Benchmark for RbNi2Se2 (I4/mmm)

Band gap
- calculated, HSE06: 0.00 eV
- calculated, r2SCAN: 0.00 eV
- calculated, PBE: 0.00 eV
- calculated, r2SCAN+rVV10: 0.00 eV
- lab: 0 eV (metallic, no gap)